{"formula": "Sr2GeSe4", "sg": "Ama2", "case": "-2.25% biaxial strain in the (001) plane, other dimensions held", "xc": "DFT (PBEsol)", "energy relative to the unstrained cell [meV/atom]": 6.135, "mean in-plane stress, positive in tension [GPa]": -1.638}
{"formula": "Cr3Si-type Mo3Al", "xc": "LDA (VWN)", "density of states within about 0.2 eV of the Fermi level [states/eV per atom]": 0.448}
{"formula": "CsZn4P2As", "sg": "P4/mmm", "xc": "MACE-MPA-0+D3(BJ) (machine-learned potential)", "bulk modulus [GPa]": 39}
{"formula": "Li3VO4", "sg": "I-42m", "experimental value": "Li3VO4 (Pmn21): static permittivity = 6.65 (powder, microwave dielectric measurement)", "xc": "LDA+U", "static permittivity": 6.5}
{"formula": "PdAu2AgIn", "sg": "P3m1", "case": "on the lattice of CoAu2AgIn", "xc": "r2SCAN meta-GGA", "lowest optical phonon at the zone centre (negative if imaginary) [cm⁻¹]": 68.72}
{"formula": "Y2AlGaO6", "sg": "P21/c", "xc": "HISS", "mean electron mass [electron masses]": 0.52}
{"formula": "VSnS2Se2", "sg": "Pm", "case": "at 6 GPa", "xc": "OFR2", "net moment [μB per atom]": 0.17}
{"formula": "MgZrN2", "sg": "R-3m", "xc": "HSE06 hybrid DFT", "calculated smallest direct gap [eV]": 3.185}
{"formula": "TaNb3Ni2", "sg": "Fmm2", "xc": "PBEsol+DMFT", "calculated band gap [eV]": 0.00}
{"formula": "Zn8S3SeTe4", "sg": "P3m1", "xc": "PET-OMat-S (machine-learned potential)", "remark": "without LO-TO splitting", "top optical phonon [cm⁻¹]": 302}
{"formula": "KBaHgSb", "sg": "F-43m", "xc": "vdW-DF3-opt2", "bulk modulus [GPa]": 26}
{"formula": "hexagonal close-packed V", "xc": "MEAM (force field)", "remark": "doubtful: it relaxed to a cell whose proportions differ from the given one's by over 8%", "energy relative to the bcc structure [meV/atom]": 66.29}
{"formula": "InAlTe3", "sg": "P2_1/m", "xc": "HSE06 hybrid DFT", "calculated band gap [eV]": 1.24}
{"formula": "In3Ga5P2As6", "sg": "R3m", "xc": "DFT-LDA", "remark": "doubtful: it includes the strain energy of another functional's geometry", "energy of formation [eV per atom]": -0.25}
{"formula": "CdZn4S3Te2", "sg": "R3m", "xc": "Stillinger-Weber (force field)", "volume [Å³ per atom]": 24.2}
{"formula": "GeSi3", "sg": "P2/m", "xc": "DFT-LDA", "highest zone-centre vibration of the computed cell [cm⁻¹]": 505.2}
{"formula": "Y3PdAg2", "sg": "P4/mmm", "case": "at 1 GPa", "xc": "HSE06 hybrid DFT", "density of states within about 0.2 eV of the Fermi level [states/eV per atom]": 0.640}
{"formula": "orthorhombic Ta3N5", "case": "+1.5% biaxial strain in the (010) plane", "experimental value": "Ta3N5 (Cmcm): a = 3.886, b = 10.212, c = 10.262 Å (diffraction, on the paper's own axes); unstrained Ta3N5 (Cmcm): density = 9.85 g/cm³", "xc": "r2SCAN meta-GGA", "lattice constant a [Å]": 3.930, "lattice constant b [Å]": 10.14, "lattice constant c [Å]": 10.45, "density [g/cm³]": 9.777, "mean distance to the nearest neighbour [Å]": 2.001, "shortest distance from N to its first shell of neighbours [Å]": 1.943}
{"formula": "Ti2TaPd", "sg": "P4/mmm", "xc": "MACE-MPA-0 (machine-learned potential)", "remark": "without LO-TO splitting", "top optical phonon [cm⁻¹]": 246}
{"formula": "Ti6InSn", "sg": "P-6m2", "xc": "DFT (PBEsol)", "density of states within about 0.2 eV of the Fermi level [states/eV per atom]": 0.909, "shear modulus (Hill average) [GPa]": 32.64, "Young's modulus (Hill average) [GPa]": 89.92, "elastic constant C11 [GPa]": 164.3, "elastic constant C12 [GPa]": 121.0, "elastic constant C13 [GPa]": 74.35}
{"formula": "Sr2IrZnC", "sg": "P4/mmm", "xc": "r2SCAN meta-GGA", "volume [Å³ per atom]": 23.2}
{"formula": "BaLa", "sg": "P-6m2", "xc": "r2SCAN meta-GGA", "resistivity times mean free path, ρλ (along c) [10⁻¹⁶ Ω m²]": 14.15}
{"formula": "Sr3Zn4", "sg": "Immm", "xc": "DFT (PBEsol)", "volume [Å³ per atom]": 27.5}
{"formula": "SrCa2NP", "sg": "P4/mmm", "xc": "PET-MAD-S 1.6+D3(BJ) (machine-learned potential)", "energy of formation [eV per atom]": -1.19}